Computed values

## hexagonal Na$_{2}$NCl (P$\bar{6}$m2, No. 187)
DFT-PBEsol results
electronic density of states near the Fermi level (within about 0.2 eV): 0.274 states/eV per atom

## hexagonal Ta$_{2}$W$_{3}$CN$_{4}$ (P$\bar{6}$m2, No. 187), biaxial ε$_{∥}$ = -2%, (11$\bar{2}$0) plane
DFT-PBEsol results
electronic density of states near the Fermi level (within about 0.2 eV): 0.424 states/eV per atom
energy relative to the unstrained structure: 21.52 meV per atom
mean in-plane normal stress in the tension-positive convention: -16.43 GPa

## Mo$_{2}$GaC MAX phase, biaxial ε$_{∥}$ = +1.5%, (0001) plane
DFT (LDA) results
electronic density of states near the Fermi level (within about 0.2 eV): 0.572 states/eV per atom

## SnZnSeTe (R3m)
rev-vdW-DF2 results
electronic density of states near the Fermi level (within about 0.2 eV): 0.089 states/eV per atom

## tetragonal Mn$_{2}$As (P4/nmm, No. 129), uniaxially strained by +2.4% along [110]
DFT (LDA) results
electronic density of states near the Fermi level (within about 0.2 eV): 0.538 states/eV per atom
spin polarization around the Fermi energy: -49.92 %
largest local spin magnetic moment μ$_{spin}$: 3.165 μB
experiment: unstrained Mn2As (P4/nmm): ordered moment = 3.5 μB (for Mn, neutron powder diffraction)

## ordered MoNbSe$_{1.5}$Te$_{2.5}$, two-dimensional crystal
DFT-PBEsol results
electronic density of states near the Fermi level (within about 0.2 eV): 0.440 states/eV per atom

## orthorhombic ZnSnPSb (Pmm2, No. 25)
DFT-r2SCAN results
remark: doubtful
electronic density of states near the Fermi level (within about 0.2 eV): 0.047 states/eV per atom

## trigonal ordered Ba$_{0.5}$Sr$_{0.5}$Si$_{2}$ (P$\bar{3}$m1, No. 164)
PBE+D4+U results
electronic density of states near the Fermi level (within about 0.2 eV): 0.288 states/eV per atom

## trigonal Mo$_{2}$Ru$_{2}$CN$_{3}$ (P3m1, No. 156), under an applied pressure of 8 GPa
DFT (LDA) results
electronic density of states near the Fermi level (within about 0.2 eV): 0.822 states/eV per atom

## RuHfSr2O6 (I4/m, no. 87)
DFT-PBE results
electronic density of states near the Fermi level (within about 0.2 eV): 0.281 states/eV per atom
spin polarization around the Fermi energy: -98.67 %
largest local spin magnetic moment μ$_{spin}$: 1.401 μB

## trigonal W$_{2}$Ta (P$\bar{3}$m1, No. 164), using the W$_{2}$Mo cell parameters
DFT-r2SCAN results
electronic density of states near the Fermi level (within about 0.2 eV): 0.397 states/eV per atom

## beta-WP$_{2}$, biaxial ε$_{∥}$ = +1.2%, (001) plane
DFT-PBE results
electronic density of states near the Fermi level (within about 0.2 eV): 0.204 states/eV per atom
energy relative to the unstrained structure: 5.136 meV per atom
mean in-plane normal stress in the tension-positive convention: 4.552 GPa

## Sn2CGe (Pmm2)
DFT (LDA) results
electronic density of states near the Fermi level (within about 0.2 eV): 0.311 states/eV per atom
average electron speed at the Fermi level: 7.697 10⁵ m/s

## β-MnB, uniaxially strained by +2% along [100]
DFT-PBE results
electronic density of states near the Fermi level (within about 0.2 eV): 0.497 states/eV per atom
spin polarization around the Fermi energy: 29.15 %
largest local spin magnetic moment μ$_{spin}$: 1.969 μB
energy relative to the unstrained structure: 3.020 meV per atom
uniaxial stress (tension positive): 5.901 GPa

## fluorite-type LuH$_{2}$
PBEsol+D3(BJ) results
electronic density of states near the Fermi level (within about 0.2 eV): 0.187 states/eV per atom
average electron speed at the Fermi level: 7.319 10⁵ m/s

## monoclinic RuPtNi$_{2}$Ge$_{4}$ (Pm, No. 6)
DFT-PBEsol results
electronic density of states near the Fermi level (within about 0.2 eV): 0.308 states/eV per atom